Computed values

| Compound | Space group | Method | Remark | Result | observed |
|---|---|---|---|---|---|
| trigonal Cu$_{3}$RbOSe | P3m1 | HSE06 hybrid DFT | - | D$_{calc}$ 4.128 g/cm^3; average nearest-neighbour interatomic distance 2.197 angstrom; length of lattice vector a 5.370 angstrom; unit-cell edge length c 5.979 angstrom; ⟨d⟩ from the O site to its 3 NNs 1.866 angstrom | - |
| tetragonal CaCu$_{2}$Cl$_{4}$ | P$\bar{4}$2m | r2SCAN meta-GGA | - | D$_{calc}$ 2.948 g/cm^3; average nearest-neighbour interatomic distance 2.367 angstrom; length of lattice vector a 5.417 angstrom; unit-cell edge length c 5.930 angstrom; ⟨d⟩ from the Ca site to its 4 NNs 2.622 angstrom | - |
| Bi3O4I | P4/mmm | r2SCAN meta-GGA | - | D$_{calc}$ 8.793 g/cm^3; average nearest-neighbour interatomic distance 2.457 angstrom; length of lattice vector a 3.979 angstrom; unit-cell edge length c 9.756 angstrom; ⟨d⟩ from the I site to its 20 NNs 3.838 angstrom | - |
| orthorhombic HfTiZrN$_{3}$ | Imm2 | GGA-PBEsol | - | D$_{calc}$ 9.117 g/cm^3; average nearest-neighbour interatomic distance 2.189 angstrom; length of lattice vector a 3.138 angstrom; b lattice parameter 4.441 angstrom; unit-cell edge length c 9.401 angstrom; ⟨d⟩ from the Hf site to its 6 NNs 2.216 angstrom | - |
| Ti2Ta4CN5 | P3m1 | r2SCAN meta-GGA | - | D$_{calc}$ 11.77 g/cm^3; average nearest-neighbour interatomic distance 2.191 angstrom; length of lattice vector a 2.945 angstrom; unit-cell edge length c 16.93 angstrom; ⟨d⟩ from the Ta site to its 6 NNs 2.218 angstrom | - |
| tetragonal Al$_{5}$P$_{2}$AsBi$_{2}$ | I$\bar{4}$m2 | HSE06 hybrid DFT | - | D$_{calc}$ 4.569 g/cm^3; average nearest-neighbour interatomic distance 2.510 angstrom; length of lattice vector a 4.138 angstrom; unit-cell edge length c 29.29 angstrom; ⟨d⟩ from the Bi site to its 4 NNs 2.673 angstrom | - |
| HfTaGa | P4/nmm | r2SCAN meta-GGA | - | D$_{calc}$ 12.82 g/cm^3; average nearest-neighbour interatomic distance 2.774 angstrom; length of lattice vector a 3.864 angstrom; unit-cell edge length c 7.444 angstrom; ⟨d⟩ from the Hf site to its 9 NNs 3.008 angstrom | - |
| triclinic In$_{2}$CdSeTe$_{3}$ | P1 | r2SCAN meta-GGA | - | D$_{calc}$ 5.502 g/cm^3; average nearest-neighbour interatomic distance 2.714 angstrom; length of lattice vector a 6.259 angstrom; b lattice parameter 6.283 angstrom; unit-cell edge length c 7.560 angstrom; average bond length from In to its 4 closest atoms 2.766 angstrom | - |
| rhombohedral RbGeP | R3m | r2SCAN meta-GGA | - | D$_{calc}$ 3.884 g/cm^3; average nearest-neighbour interatomic distance 2.771 angstrom; length of lattice vector a 3.773 angstrom; unit-cell edge length c 19.67 angstrom; ⟨d⟩ from the Rb site to its 14 NNs 3.657 angstrom | - |
| MgTlO6Br | P312 | r2SCAN meta-GGA | - | D$_{calc}$ 6.479 g/cm^3; average nearest-neighbour interatomic distance 1.874 angstrom; length of lattice vector a 5.068 angstrom; unit-cell edge length c 4.662 angstrom; ⟨d⟩ from the Br site to its 6 NNs 1.795 angstrom | - |
| hexagonal InKGe | P$\bar{6}$m2 | r2SCAN meta-GGA | - | D$_{calc}$ 3.847 g/cm^3; average nearest-neighbour interatomic distance 3.009 angstrom; length of lattice vector a 4.529 angstrom; unit-cell edge length c 5.503 angstrom; ⟨d⟩ from the In site to its 3 NNs 2.615 angstrom | - |
| ZrPt8 | I4/mmm | r2SCAN meta-GGA | - | D$_{calc}$ 19.39 g/cm^3; average nearest-neighbour interatomic distance 2.795 angstrom; length of lattice vector a 8.442 angstrom; unit-cell edge length c 3.970 angstrom; ⟨d⟩ from the Zr site to its 12 NNs 2.799 angstrom | a = 8.411, c = 3.96 Å (polycrystal, X-ray diffraction at room temperature) |
| monoclinic BaAs$_{2}$ | C2/c | GGA-PBEsol | - | D$_{calc}$ 5.779 g/cm^3; average nearest-neighbour interatomic distance 2.848 angstrom; length of lattice vector a 7.870 angstrom; b lattice parameter 4.554 angstrom; unit-cell edge length c 9.209 angstrom; angle β between the conventional lattice vectors a and c 90.05 ° | - |
| rhombohedral ordered Cd$_{0.25}$Hg$_{0.25}$Zn$_{0.5}$O | R3m | r2SCAN meta-GGA | - | D$_{calc}$ 7.483 g/cm^3; average nearest-neighbour interatomic distance 2.032 angstrom; length of lattice vector a 3.349 angstrom; unit-cell edge length c 34.81 angstrom; ⟨d⟩ from the O site to its 4 NNs 2.104 angstrom | - |
| orthorhombic AgPt$_{5}$Pd$_{3}$ | Imm2 | r2SCAN meta-GGA | - | D$_{calc}$ 16.92 g/cm^3; average nearest-neighbour interatomic distance 2.774 angstrom; length of lattice vector a 3.945 angstrom; b lattice parameter 8.359 angstrom; unit-cell edge length c 8.348 angstrom; average bond length from Pt to its 12 closest atoms 2.785 angstrom | - |
| tetragonal Ga$_{5}$FeLa | P4/mmm | r2SCAN meta-GGA | not the ground state; doubtful | D$_{calc}$ 6.916 g/cm^3; average nearest-neighbour interatomic distance 2.651 angstrom; length of lattice vector a 4.310 angstrom; unit-cell edge length c 7.023 angstrom; ⟨d⟩ from the La site to its 12 NNs 3.098 angstrom | - |
| hexagonal W$_{3}$V$_{2}$N$_{5}$ | P$\bar{6}$m2 | r2SCAN meta-GGA | - | D$_{calc}$ 12.56 g/cm^3; average nearest-neighbour interatomic distance 2.127 angstrom; length of lattice vector a 2.826 angstrom; unit-cell edge length c 13.83 angstrom; ⟨d⟩ from the V site to its 6 NNs 2.110 angstrom | - |
| In4BiSb3S4 | P1 | r²SCAN+D3(BJ) | - | D$_{calc}$ 5.410 g/cm^3; average nearest-neighbour interatomic distance 2.633 angstrom; length of lattice vector a 6.452 angstrom; b lattice parameter 8.018 angstrom; unit-cell edge length c 8.111 angstrom; average bond length from Sb to its 3 closest atoms 2.853 angstrom | - |
| Nb2Mo4CuPt | Pmmm | r2SCAN meta-GGA | - | D$_{calc}$ 10.99 g/cm^3; average nearest-neighbour interatomic distance 2.560 angstrom; length of lattice vector a 4.978 angstrom; b lattice parameter 4.996 angstrom; unit-cell edge length c 5.031 angstrom; ⟨d⟩ from the Cu site to its 12 NNs 2.792 angstrom | - |
| orthorhombic TiTaC | Pmmn | r2SCAN meta-GGA | - | D$_{calc}$ 9.936 g/cm^3; average nearest-neighbour interatomic distance 2.124 angstrom; length of lattice vector a 3.064 angstrom; b lattice parameter 4.271 angstrom; unit-cell edge length c 6.152 angstrom; ⟨d⟩ from the Ta site to its 2 NNs 2.154 angstrom | - |
| monoclinic Cu$_{2}$CaSeS | C2/m | HSE06 hybrid DFT | - | D$_{calc}$ 4.947 g/cm^3; average nearest-neighbour interatomic distance 2.508 angstrom; length of lattice vector a 14.95 angstrom; b lattice parameter 4.018 angstrom; unit-cell edge length c 6.980 angstrom; angle β between the conventional lattice vectors a and c 117.0 ° | - |
| cubic TaBaO$_{3}$ | Pm$\bar{3}$m | r2SCAN meta-GGA | - | D$_{calc}$ 8.876 g/cm^3; average nearest-neighbour interatomic distance 2.216 angstrom; length of lattice vector a 4.092 angstrom; ⟨d⟩ from the Ta site to its 6 NNs 2.046 angstrom | - |
| monoclinic BiSc$_{3}$SeTe$_{5}$ | Cm | r²SCAN+rVV10 | - | D$_{calc}$ 5.821 g/cm^3; average nearest-neighbour interatomic distance 2.872 angstrom; length of lattice vector a 20.53 angstrom; b lattice parameter 4.113 angstrom; unit-cell edge length c 7.212 angstrom; angle β between the conventional lattice vectors a and c 96.24 ° | - |
| tetragonal ordered In$_{0.8}$Al$_{0.2}$As | I$\bar{4}$m2 | HSE06 hybrid DFT | - | D$_{calc}$ 5.242 g/cm^3; average nearest-neighbour interatomic distance 2.593 angstrom; length of lattice vector a 4.257 angstrom; unit-cell edge length c 30.09 angstrom; ⟨d⟩ from the As site to its 4 NNs 2.608 angstrom | - |
| MgCdZn2Te4 | I-42m | r2SCAN meta-GGA | - | D$_{calc}$ 5.134 g/cm^3; average nearest-neighbour interatomic distance 2.702 angstrom; length of lattice vector a 6.281 angstrom; unit-cell edge length c 12.75 angstrom; ⟨d⟩ from the Te site to its 4 NNs 2.735 angstrom | - |
| hexagonal In$_{2}$Mg$_{3}$Ca$_{3}$ | P$\bar{6}$2m | r2SCAN meta-GGA | - | D$_{calc}$ 2.988 g/cm^3; average nearest-neighbour interatomic distance 3.183 angstrom; length of lattice vector a 8.071 angstrom; unit-cell edge length c 4.165 angstrom; ⟨d⟩ from the In site to its 9 NNs 3.199 angstrom | - |
| trigonal Al$_{6}$As$_{5}$N | P31m | r2SCAN meta-GGA | - | D$_{calc}$ 3.786 g/cm^3; average nearest-neighbour interatomic distance 2.223 angstrom; length of lattice vector a 6.658 angstrom; unit-cell edge length c 6.289 angstrom; average bond length from N to its 4 closest atoms 1.959 angstrom; average bond length from As to its 4 closest atoms 2.452 angstrom | - |
| Cu2GaTlS4 | I-42m | r2SCAN meta-GGA | - | D$_{calc}$ 5.403 g/cm^3; average nearest-neighbour interatomic distance 2.336 angstrom; length of lattice vector a 5.504 angstrom; unit-cell edge length c 10.74 angstrom; ⟨d⟩ from the Tl site to its 4 NNs 2.581 angstrom | - |
| tetragonal CuAg$_{2}$SbSe$_{4}$ | I$\bar{4}$ | r2SCAN meta-GGA | - | D$_{calc}$ 5.765 g/cm^3; average nearest-neighbour interatomic distance 2.479 angstrom; length of lattice vector a 6.024 angstrom; unit-cell edge length c 11.38 angstrom; ⟨d⟩ from the Sb site to its 4 NNs 2.559 angstrom | - |
| rhombohedral Zr$_{2}$SbS | R3m | r2SCAN meta-GGA | - | D$_{calc}$ 6.676 g/cm^3; average nearest-neighbour interatomic distance 2.668 angstrom; length of lattice vector a 3.785 angstrom; unit-cell edge length c 20.23 angstrom; ⟨d⟩ from the Zr site to its 3 NNs 2.577 angstrom | - |
| SrCo2Ge2 | I4/mmm | GGA-PBEsol | - | D$_{calc}$ 6.896 g/cm^3; average nearest-neighbour interatomic distance 2.487 angstrom; length of lattice vector a 3.972 angstrom; unit-cell edge length c 10.71 angstrom; ⟨d⟩ from the Sr site to its 22 NNs 3.441 angstrom | a = 4.071, c = 10.683 Å (powder XRD) |
| trigonal Al$_{3}$Ag$_{2}$ | P$\bar{3}$m1 | r2SCAN meta-GGA | - | D$_{calc}$ 5.587 g/cm^3; average nearest-neighbour interatomic distance 2.585 angstrom; length of lattice vector a 4.352 angstrom; unit-cell edge length c 5.377 angstrom; mean first-shell distance at the Al site 2.846 angstrom | - |